Task: estimate the DFT-r2SCAN result for monoclinic Er₂K₃O₁₂P₃ (C2/c).
Answer: atomic volume 14.9 Å³/atom

Task: estimate the HSE06+D3 result for orthorhombic AsCu₃S₄ (Pmn2₁).
Answer: atomic volume 17.6 Å³/atom
Measurements on it find a volume of 18.27 Å³/atom (diffraction).

Task: estimate the r2SCAN+rVV10 result for a (010) slab of monoclinic BeMgN₄Si₂ (Pc).
Answer: surface energy 2.48 J m⁻²

Q: What does r2SCAN+rVV10 give for cubic Ca₃MgSe₄ (Pm3̄m)?
A: The D_calc is 3.89 g/cm^3, the energy relative to competing phases is 46 meV per atom and the E_coh per atom is 4.48 eV atom⁻¹.

Task: estimate the r2SCAN+rVV10 result for monoclinic CdN₆Sb₂Zn₃ (P2₁).
Answer: D_calc 6.55 g/cm^3, energy relative to competing phases 112 meV per atom and E_coh per atom 3.35 eV atom⁻¹

Q: What does DFT-r2SCAN give for hexagonal CeO₆OsRa₂ (P6₃/mmc)?
A: The total magnetic moment per atom is 0.00 μ_B/atom.

Task: estimate the HSE06+D3 result for orthorhombic B₅Bi₂O₁₂Tl (Pnma).
Answer: computed bandgap energy 3.48 eV

Q: What does DFT-r2SCAN give for Zn2Be2Se3S (Pmn21)?
A: The m*e along the lightest axis is 0.29 m0, the m*e along the heaviest axis is 0.82 m0, the vertical energy gap from the conduction band edge to the next band up is 0.38 eV, the minimum CB to CB+1 separation ΔE_min around the CBM is 0.22 eV, the abs(Ec↑ − Ec↓) is 0.00 eV and the hole effective mass in the lightest direction is 0.28 m0.

Task: estimate the DFT-r2SCAN result for a (101̄2) slab of hexagonal AsAuBa (P6₃/mmc).
Answer: electron work function 3.09 eV

Q: What does DFT-r2SCAN give for Li6CuAl2 (R-3m)?
A: The D_calc is 1.92 g/cm^3, the energy relative to competing phases is 37 meV per atom, the E_coh per atom is 2.39 eV atom⁻¹ and the D(EF) is 0.37 per eV per atom.

Task: estimate the DFT-r2SCAN result for tetragonal Ge₄Mo₇Si₁₂Ta (P4/mmm).
Answer: atomic volume 13.9 Å³/atom

Task: estimate the DFT-r2SCAN result for cubic CaGe₃Pd (Pm3̄n).
Answer: total magnetic moment per atom 0.00 μ_B/atom

Task: estimate the r2SCAN+rVV10 result for a (110) slab of cubic NbO₃Ra (Pm3̄m).
Answer: electron work function 2.99 eV

Q: What does DFT-r2SCAN give for cubic CMg₂Ni₆ (Fm3̄m)?
A: The D_calc is 6.94 g/cm^3, the energy relative to competing phases is -64 meV per atom, the E_coh per atom is 4.51 eV atom⁻¹ and the D(EF) is 0.09 per eV per atom.

Q: What does DFT-PBEsol give for a (101̄0) slab of hexagonal C₃SnZr₄ (P6₃/mmc)?
A: The electron work function is 3.69 eV.

Task: estimate the DFT-r2SCAN result for triclinic MoO₈RbVZn₂ (P1̄).
Answer: computed bandgap energy 3.36 eV

Task: estimate the DFT-r2SCAN result for orthorhombic C₂SiTh (P2₁2₁2₁).
Answer: total magnetic moment per atom 0.00 μ_B/atom

Task: estimate the G₀W₀@r2SCAN result for hexagonal Al₂C₃O₉ (P6₃/m).
Answer: quasi-particle gap from single-shot GW 9.64 eV

Q: What does r2SCAN+rVV10 give for monoclinic O₃Y (C2/m)?
A: The total magnetic moment per atom is 0.00 μ_B/atom.

Q: What does DFT-HSE06 give for BaAg2SnS4 (I222)?
A: The computed bandgap energy is 1.32 eV.
Experimentally, it has a band gap of 1.77 eV (powder, UV-Vis-NIR diffuse reflectance).

Task: estimate the r2SCAN+rVV10 result for tetragonal In₃NaZr₂ (P4/mmm).
Answer: atomic volume 22.8 Å³/atom

Q: What does DFT-r2SCAN give for a (100) slab of tetragonal GaKTe₂ (I4/mcm)?
A: The surface energy is 0.21 J m⁻².

Q: What does DFT-r2SCAN give for rhombohedral AlMo₂Ti₂ (R3̄m)?
A: The D_calc is 6.61 g/cm^3, the E_coh per atom is 5.02 eV atom⁻¹ and the D(EF) is 0.937 per eV per atom.

Q: What does DFT-r2SCAN give for rhombohedral AlGa₃Ni₃Pt (R3)?
A: The formation energy is -0.52 eV atom⁻¹.